Computed values

* HfTiP in P4/nmm: DFT (PBEsol) density of states within about 0.4 eV of the Fermi level 0.524 states/eV per atom, highest zone-centre vibration of the computed cell 400.1 cm⁻¹
* SnPAsO6 in P312, same cell size and shape as SnVAsO6: MACE-MPA-0 (machine-learned potential) (remark: without LO-TO splitting) highest zone-center phonon frequency 713 cm⁻¹
* SrPdCd4 in F-43m: r2SCAN meta-GGA volume 22.3 Å³ per atom
* beta-WSi2, under uniaxial strain of -0.5% in the [1-100] direction: MACE-MPA-0 (machine-learned potential) energy relative to the unstrained cell 0.520 meV/atom, uniaxial stress, positive in tension -2.478 GPa
* Al6WO12 in R-3, at a pressure of 6 GPa: HSE06 hybrid DFT computed smallest direct gap 4.327 eV
* GaN, under uniaxial strain of +1.2% in the [1-100] direction: SOGGA11 volume 11.5 Å³ per atom [observed: unstrained GaN (P63mc): volume 11.52 Å³/atom (diffraction)]
* ordered ZnGa1.5Al0.5O4 in R-3m, ε_biax = +3% in the (0001) plane: r2SCAN meta-GGA (remark: doubtful: two programs disagree under PBEsol) energy relative to the unstrained cell 22.33 meV/atom
* MgLaCuP2 in P3m1: r2SCAN meta-GGA formation energy -1.06 eV per atom
* Y3LuCo4 in Cm, at a pressure of 5 GPa: DFT (PBEsol) volume 17.8 Å³ per atom
* AuIn4 in Ccce: HISS volume 24.7 Å³ per atom
* LaLuP2 in P4/mmm: DFT-LDA density of states within about 0.2 eV of the Fermi level 0.127 states/eV per atom
* WC-type MoP, ε_biax = +1.5% in the (0001) plane: r2SCAN meta-GGA lattice constant a 3.284 Å, lattice constant c 3.153 Å, density 7.156 g/cm³, mean distance to the nearest neighbour 2.466 Å, shortest distance from P to its first shell of neighbours 2.466 Å, longest distance from P to its first shell of neighbours 2.466 Å [observed: unstrained MoP (P-6m2): density 7.5 g/cm³; unstrained MoP (WC type, P-6m2): a = 3.23, c = 3.2 Å]
* Fe3AlGe2 in Cmmm: r2SCAN+rVV10 net magnetic moment 0.98 μB per atom
* Ti2ZrC in C2/m: revTPSS (remark: doubtful: it includes the strain energy of another functional's geometry) formation energy -0.52 eV per atom
* Mo4IrPt3 in Amm2: vdW-DF-cx density of states within about 0.2 eV of the Fermi level 0.617 states/eV per atom
* ordered Mg0.8Zn0.2S in R3m: vdW-DF-cx (remark: doubtful: it includes the strain energy of another functional's geometry) formation energy -1.39 eV per atom
* Pt2Pd in Fmmm: r2SCAN meta-GGA computed band gap 0.00 eV
* anatase TiO2 in I41/amd, +0.8% uniaxial strain along [001]: GFN1-xTB (tight binding) lowest optical phonon at the zone centre (negative if imaginary) -89.55 cm⁻¹
* Au2HgSiSSe3 in Cm: r2SCAN meta-GGA formation energy -0.22 eV per atom
* In2O in P6_3mc, same cell size and shape as Sc2O: DFT (PBEsol) (remark: without LO-TO splitting) highest zone-center phonon frequency 232 cm⁻¹
* WSTe in F-43m, on the lattice of SnSTe: DFT (PBEsol) computed band gap 0.00 eV
* Co4Al3Sn in P4/mmm, same cell size and shape as Co4Al3Ge: r2SCAN meta-GGA density of states within about 0.2 eV of the Fermi level 0.310 states/eV per atom, spin polarisation near the Fermi level 51.21 %, largest spin moment on one atom 0.787 μB
* BaAuIn3 in I4mm: r2SCAN-L formation energy -0.55 eV per atom
* Ta6MoRh in Cmmm: DFT (PBEsol) lowest optical phonon at the zone centre (negative if imaginary) 110.4 cm⁻¹, electron-phonon coupling constant λ 0.362, electrons' mean free path at 300 K 8.558 nm
* AgLaZnIn2 in I4mm: AM05 volume 22.8 Å³ per atom
* ordered KCaSb0.5As0.5 in P4mm: DD-r2SCANH computed band gap 2.76 eV
* MgSnBr6 in R-3, ε_biax = -3% in the (0001) plane: DFT (PBEsol) lowest optical phonon at the zone centre (negative if imaginary) 46.31 cm⁻¹
* ordered MgS0.8Te0.2 in I-4m2, ε_biax = -2% in the (001) plane: MACE-MPA-0 (machine-learned potential) volume 25.0 Å³ per atom
* Mg2Cd4SeSTe4 in Cm: MS-PBEl mean electron effective mass 0.13 electron masses
* ordered Mo0.25W0.75Te2 in P-6m2: r2SCAN+rVV10 volume 28.3 Å³ per atom
* Bi2Ge2O7 in C2/m: DFT (PBEsol) (remark: without LO-TO splitting) highest zone-center phonon frequency 888 cm⁻¹
* InAl5N4As2 in R3: PBE0 computed smallest direct gap 3.044 eV